gas-phase reaction BBr3(OMe2) → BBr3 + Me2O / a collision-limit estimate on PBE0-D3(BJ) (remark: not checked against measurements) / upper bound on log10(k∞/s⁻¹) at 200 °C: 12.6
Ru(0001) (clean surface), reaction Hf(NMe2)4 → Hf(NMe2)3* + NMe2* (Hf(NMe2)4 = tetrakis(dimethylamido)hafnium) at a full inhibitor layer of butylphosphonic acid (bound by BuPO3H2 → PC4H10O3* + ½ H2; 5.7 per nm²), supercell area of 1.57 nm² / r²SCAN+rVV10 (remark: not checked against measurements; a structure isn't fully relaxed; a surface atom is drawn up, over an unknown barrier; from a constrained structure, not a true saddle; the reference layer relaxed to a lower form) / transition-state energy referenced to the reactants at infinite separation: 5.99 eV / transition-state energy relative to the adsorbed state: 6.66 eV / change in transition-state energy on inhibition, inhibited minus uninhibited, most favourable site on each surface: 9.19 eV
gas-phase dissociation TaCl2(OEt) → TaCl2 + OEt / PBE0-D3(BJ)//ωB97X-D3(BJ) (remark: not checked against measurements; a ground state's spin is unsure; a structure keeps a stray imaginary mode) / dissociation energy at 0 K: 4.84 eV
4H-SiC, Au incorporated on the Si sublattice, 4H phase, 1×10²⁰ defects/cm³ on Si h sites, -1 charge state, spin moment 2 μB each, excluding scattering by free carriers, isotropic average / HSE06 (partly with r²SCAN force constants) + T-matrix and Boltzmann transport (remark: the same calculation in r2SCAN missed its lab check on dopants that give free carriers; the defect's scattering is probably a little low; leaves out scattering by the defect's spin or reorientation; from a small supercell, whose images affect the defect strongly; the force constants are rough) / drop in κ_lat at T = 300 K: 78 % / 300 K thermal resistivity rise due to defects: 7.6 m K/kW
diffusion of the interstitial H along the Σ5 (001) twist grain boundary in diamond-cubic Si, in the 0 charge state / DFT (PBEsol) (remark: not checked against measurements) / segregation energy relative to the same defect in bulk Si (negative = favorable): -0.54 eV
the reaction CoH* + H* → Co* + H2* on Al/Co-terminated CoAl(110) / rev-vdW-DF2 (remark: this method missed its lab check; the program warned about an electronic state; probably too high; only an estimate, as no saddle converged) / activation energy Ea (reference: reactants adsorbed separately): 1.05 eV
InGaZnO4 (P2/m), N on O's site, with its cations ordered, on the O site with 3 In + 1 Zn neighbours at a mean 2.12 Å, net spin 0 μB at charge +5 and 1 μB at charge +4 / r²SCAN + one-dimensional multiphonon theory with HSE06 coupling (remark: it has rearranged away from the named sites; a lower electronic state was found; an unsure charge correction; one charge would lose its carrier to a band; from an extrapolated curve; other routes probably dominate; depends on where the coupling is taken; such values missed their lab check badly, and real capture can be far faster) / direct nonradiative multiphonon electron capture cross section at T = 300 K, initial charge state +5: 2.7e-17 cm²
tungsten nitride W2N (I4_1/amd), O randomly substituted for N, 36% of N sites, equivalent to 12.0 per 100 total lattice sites, no thermal vibrations, isotropic average / LDA + Kubo-Greenwood on PBEsol geometries (remark: not checked against measurements) / residual electrical resistivity: 41.0 micro-ohm cm / ratio of residual resistivity ρ0 to defect content: 3.4 μΩ cm per % of sites
α-cristobalite SiO2(101) surface with 4.9 single silanol groups per nm², Sn atom (in C4H14N3Sn; bonded to 3 N, and to O of the surface) of the adsorbed product of the step O-Sn(NMe2)3* + NH3 → O-Sn(NH2)(NMe2)2* + HNMe2 (earlier: Sn(NMe2)4 binds at O-H and loses NMe2 as HNMe2), θ = 0.61 nm⁻² / r²SCAN+rVV10 (remark: the product may have lower forms) / shortest Sn–N bond length: 2.02 Å / maximum bond distance r_max(Sn–N): 2.04 Å / distance from adsorbate Sn to the bonded surface O atom: 1.96 Å / vertical distance above the highest heavy atom of the adsorbate-free surface: 1.5 Å
α-Al2O3 (R-3c), Hg on Al's site, in its lowest form at each charge / DD-r²SCAN (remark: not checked against measurements) / lowest diagonal component of the elastic dipole tensor in its principal axes, for charge state -1 and a Fermi level at the valence band edge (positive if it swells the crystal): 12.6 eV / intermediate principal value of the force dipole tensor (elastic dipole, positive for dilation of the crystal) in the -1 charge state, EF at the valence band top: 30.6 eV / largest principal elastic dipole component, q = -1, Fermi level referenced to and set at the VBM (positive sign for lattice dilation): 30.6 eV
zinc oxide ZnO, H–Cu defect pair (H_{i}–Cu_{Zn}), charge +1, spin 1/2, about Cs symmetry, nucleus: Zn with 4 O at 1.96 to 1.98 Å, 3.37 Å from the atom with the most spin, mean of 2 alike / hybrid DFT (HSE06) (remark: the isotropic part lacks core polarization) / isotropic hyperfine coupling constant of ⁶⁷Zn: -1.68 MHz / b(⁶⁷Zn) (hyperfine convention A∥ = a + 2b): 0.23 MHz
β-phase Si3N4(0001) covered by 6.0 OH and 6.0 NH per nm², reaction O-H* + MoCl5 → O-MoCl4* + HCl at a full inhibitor layer of (dimethylamino)trimethylsilane (bound by SiMe3(NMe2) + H* → SiC3H9* + C2H7N; 2.0 per nm²), less one molecule per cell,, supercell area of 1.50 nm² / rev-vdW-DF2//r²SCAN+rVV10 (remark: not checked against measurements; the slab has a lower form) / reaction energy from the separated reactants to the adsorbed products: -0.72 eV / ΔEr for non-interacting reactants going to non-interacting products: -0.52 eV
gallium arsenide GaAs, Zr incorporated on the Ga sublattice / DFT (r2SCAN) / number of singly occupied orbitals in the +1 charge state: 0.0 / number of singly occupied orbitals in the 0 charge state: 1 / Zr site-projected magnetic moment inside the PAW augmentation sphere, defect charge 0: 0.56 μ_B
titanium in place of indium plus added hydrogen close to where amorphous Al2O3 meets the (001) surface of bixbyite-phase In2O3, depth into In2O3 (bixbyite) from interface 1: 3.7 Å / hybrid DFT (HSE06) (remark: one site in one model; not checked against measurements) / binding energy (positive if bound) relative to interstitial H 7.3 Å into the bixbyite In2O3 (Fermi level at the VBM of bixbyite In2O3): -0.41 eV / binding energy (positive if bound) relative to interstitial H 7.3 Å into the bixbyite In2O3 (Fermi level at mid-gap of bixbyite In2O3): -0.41 eV / binding energy (positive if bound) relative to interstitial H 7.3 Å into the bixbyite In2O3 (Fermi level at the CBM of bixbyite In2O3): -0.41 eV
gas-phase reaction Te(tBu)2 → Te(tBu) + tBu / r²SCAN-D4//PBE0-D3(BJ) (remark: spin-orbit coupling is treated only roughly) / bond-breaking enthalpy at 298 K: 164.0 kJ/mol
monoclinic ZrO2 (P21/c) / rev-vdW-DF2 / mean atomic volume: 11.8 Å3/atom [experimental value: volume = 11.70 Å³/atom (diffraction)]
acid hydrolysis of the Si–F bond in Si(SiH3)3–F (a cluster model of halogen-etched silicon) by H3O⁺ in aqueous solution, 1 further explicit water, etchant at 1 mol/L, direct path with no adduct / LC-ωPBE-D3(BJ)/SMD//B3LYP-D4 (remark: this method missed its lab check; rough, as its top isn't a saddle; with so few waters the separated reactants lie too high, so the etchant seems too reactive) / Gibbs energy of activation at 25 °C taken as the largest increase from the reactants or any preceding minimum: 103.6 kJ/mol / base-10 logarithm of the per-bond Eyring rate in s⁻¹ at 25 °C and an etchant concentration of 1 mol L⁻¹: -5.4
a-InGaZnO (In:Ga:Zn = 3:1:2), O atom (bonded to 3 In and 1 Zn; 3.89 Å from the defect) at interstitial H (charge -1; as a hydroxyl; nearest metals In at 2.3 Å, In at 2.4 Å, In at 2.4 Å, In at 2.8 Å and In at 2.9 Å) / DFT (r2SCAN) (remark: such values missed their lab check; a learned potential made the glass; it may ionize in a larger cell; metals trap two of the electrons, and in HSE06 such forms are almost never as stable as charge +1) / ¹⁷O quadrupole coupling C_Q (eQV_zz/h): -2.06 MHz / quadrupolar asymmetry parameter ηQ: 0.87
dissociation step *CHC(O)CCO → *CHC(C)O + *CO on the (211) facet of Ir / rev-vdW-DF2 (remark: not checked against measurements) / surface reaction energy ΔE, each adsorbate in its own cell: -1.73 eV
Cl + Cl system (two neutral atoms in free space), lowest-energy electronic solution found, vs. two non-interacting atoms / scalar-relativistic CCSD(T) (remark: not checked against measurements) / E_int at R = 0.8 Å: 188.9 eV / E_int at R = 0.9 Å: 123.5 eV / E_int at R = 1 Å: 77.44 eV / E_int at R = 1.1 Å: 47.21 eV / E_int at R = 1.2 Å: 27.97 eV / E_int at R = 1.3 Å: 15.85 eV
gas-phase reaction Zr(NHtBu)(OMe)3 → Zr(OMe)3 + NHtBu / PBE0-D3(BJ) / length of the Zr-N bond to the dissociating ligand before dissociation: 2.050 Å / summed Wiberg-Mayer bond order to the departing ligand: 0.96 / inverse compliance constant of the breaking bond: 281 N/m / q_Bader(leaving ligand) in the reactant: -0.60 e / vertical electronic dissociation energy (unrelaxed fragments): 411 kJ/mol
gaseous WCpH2, name: (cyclopentadienyl)dihydridotungsten / ωB97M-V//ωB97X-D3(BJ) (remark: a ground state's spin is unsure) / energy of the optimised cation relative to the vertically ionised molecule: -0.69 eV / energy of the optimised anion relative to the vertically formed anion: -0.06 eV
Sn substituting for Ti at the (011) twin boundary in C54 TiSi2, 0.88 solute atoms per nm², with a the shortest axis and c the longest / DFT (PBEsol) (remark: not checked against measurements) / segregation energy relative to the equivalent site in bulk TiSi2 (negative if bound), most stable site: -0.97 eV
substrate-free brookite-type TiO2 film ((100) orientation, 6 cation layers), indexing cell 9.2 Å × 5.4 Å × 5.1 Å, H2O uptake of 4 per 28 Å² per side / HSE06 on r²SCAN+rVV10 geometries (remark: not checked against measurements; these methods wrongly put other TiO2 phases below rutile) / formation energy from bulk rutile (P42/mnm) and free H2O molecules at 0 K: -256.7 meV per cation / energy of the parent bulk crystal relative to bulk rutile (P42/mnm): -41.7 meV per cation